| compound | symmetry | case | theory | remark | result | measured |
|---|---|---|---|---|---|---|
| monoclinic Li3POSe3 | Cm, no. 8 | - | HSE06 hybrid DFT | - | formation energy -1.2 eV/atom | - |
| cubic PtGe (platinum monogermanide) | P213, no. 198 | - | MACE-MPA-0 (machine-learned potential) | - | formation energy -0.3 eV/atom | PtGe (Pnma): formation enthalpy = -91 kJ/mol (by direct synthesis calorimetry) |
| rhombohedral TaS2 (tantalum disulphide) | R-3m, no. 166 | under biaxial strain of -2.4% in the (0001) plane, other dimensions fixed | DFT-LDA | without LO-TO splitting | top zone-centre optical mode 396 cm^-1 | unstrained TaS2 (2H, P63/mmc): highest zone-centre phonon = 404 cm⁻¹ (single crystal, 300 K, Raman spectroscopy) |
| hexagonal SnCu3 | P63/mmc, no. 194 | ε_biax = +1.5% in the (11-20) plane | DFT-LDA | - | E_strained − E_unstrained 2.628 meV/atom; mean in-plane stress (negative in compression) 2.106 GPa | - |
| tetragonal Al3Au4 | I4/mmm, no. 139 | - | DFT (PBEsol) | without LO-TO splitting | top zone-centre optical mode 348 cm^-1 | - |
| LuClI2 | P21/m | - | r2SCAN+rVV10 | doubtful | orientationally averaged effective hole mass (harmonic average) 2.034 m0 | - |
| Sc2GeSe | R-3m | - | r2SCAN meta-GGA | - | average DOS within approximately ±0.2 eV of the Fermi level 0.160 states/eV per atom; average electron speed at the Fermi level 5.575 10⁵ m/s | - |
| tetragonal PtMo2Ti3 | P4/mmm, no. 123 | 2 GPa | PET-OMat-S (machine-learned potential) | without LO-TO splitting | top zone-centre optical mode 279 cm^-1 | - |
| trigonal Ga2CuPd2Y | P-3m1, no. 164 | - | DFT-LDA | - | average DOS within approximately ±0.2 eV of the Fermi level 0.465 states/eV per atom | - |
| Zn4SSeTe2 | I-42m | - | DFT (PBEsol) | - | orientationally averaged effective hole mass (harmonic average) 0.211 m0; GH 26.98 GPa; aggregate Young's modulus Y (VRH) 70.24 GPa; C11 82.74 GPa; C12 47.89 GPa; C13 47.38 GPa | - |
| perovskite cadmium metastannate | - | - | DFT (PBEsol) | - | lowest zone-centre optic mode frequency (negative when imaginary) 37.09 cm^-1 | - |
| ReAlSn | P4/nmm | - | DFT (PBEsol) | - | atomic volume 16 Å³/atom | - |
| monoclinic GaInSb2 | Cm, no. 8 | - | HSE06 hybrid DFT | - | atomic volume 32 Å³/atom | - |
| tetragonal TaLi2CsS4 | I-42m, no. 121 | - | PET-MAD-S 1.6 (machine-learned potential) | - | bulk modulus 26 GPa | - |
| cubic TaHf3As | Pm-3m, no. 221 | - | HSE06 hybrid DFT | without LO-TO splitting | top zone-centre optical mode 387 cm^-1 | - |
| Be4Te3O | P-43m | - | DFT (PBEsol) | - | lowest zone-centre optic mode frequency (negative when imaginary) 97.87 cm^-1 | - |